First-principles data

Crystal & Symmetry & experiment & Functional & Remark & Formation energy [eV/atom] \\
\hline
rocksalt InSe & - & InSe (R3m): formation enthalpy = -118 kJ/mol (at 298 K) & PBE & doubtful: it includes the strain energy of another functional's geometry & -0.43 \\
CNbTa & P-3m1 & - & PET-OMat-S (machine-learned potential) & - & -0.57 \\
LiPtF6 & R-3 & - & PBEsol & - & -1.72 \\
LaO7ScSi2 & C2 & - & vdW-DF-cx & doubtful: it includes the strain energy of another functional's geometry & -3.29 \\
Al2BaHfO6 & R32 & - & rSCAN & doubtful: it includes the strain energy of another functional's geometry & -3.12 \\
Sr2ZrSnO6 & C2/m & - & LDA & - & -3.24 \\
Hg5MgS3Se3 & P3m1 & - & WC & doubtful: it includes the strain energy of another functional's geometry & -0.39 \\
Be2BiBr & P3m1 & - & r²SCAN+D4 & - & 0.13 \\
AlGa2N3 & P3m1 & - & PET-OMat-S (machine-learned potential) & - & -0.82 \\
AlNi & P4/nmm & AlNi (Pm-3m): formation enthalpy = -118 kJ/mol (ordered) & PBEsol & - & -0.44 \\
PbS6Ti2Zr & P4/mmm & - & SevenNet-0 (machine-learned potential) & doubtful: it relaxed to a cell whose proportions differ from the given one's by over 8% & -0.92 \\
DyKS2 & R-3m & - & PBE & - & -1.83 \\